First-principles data

Compound & Space group & Case & Functional & Remark & Result & experimental value \\
\hline
MoAl$_5$ & P6$_3$22 & neutral Al monovacancy (VAl) (site 2 of 3), 48-atom supercell & PBEsol & doubtful & density of states within about 0.4 eV of the Fermi level 0.289 states/eV per atom & - \\
In$_2$TeSe & R3m & 2D form, 2 ML & PBE+D3(BJ) & doubtful & ionization potential 5.1 eV & - \\
Zr$_3$Ti$_4$N$_7$ & C2/m & neutral Ti monovacancy (VTi) (site 2 of 2), 42-atom supercell, elemental reference states & PBEsol & - & defect formation energy 3.4 eV & - \\
Fe$_2$Co$_5$(100) slab & C2/m & 11.8 Å slab & r2SCAN & - & calculated band gap 0.0 eV & - \\
lead metagermanate (PbGeO$_3$) & R$\bar{3}$c & neutral O monovacancy (VO), 40-atom supercell, elemental reference states & PBEsol & - & defect formation energy 3.1 eV & - \\
ScCoSi & Pnma & - & PBE & - & lattice constant a 6.444 Å; lattice constant b 3.988 Å; lattice constant c 6.835 Å; density 4.990 g/cm³; mean distance to the nearest neighbour 2.458 Å; shortest distance between two atoms 2.329 Å & a = 6.401 Å (powder, Guinier X-ray diffraction, on the paper's own axes) \\
rock-salt calcium selenide(001) slab & - & 8.8 Å slab & r2SCAN & doubtful: it includes the strain energy of another functional's geometry & surface energy 0.4 J/m² & - \\
HfZr$_5$N$_6$(010) slab & C2/m & 14.5 Å slab & PET-OMAD-S (machine-learned potential) & - & surface energy 2.8 J/m² & - \\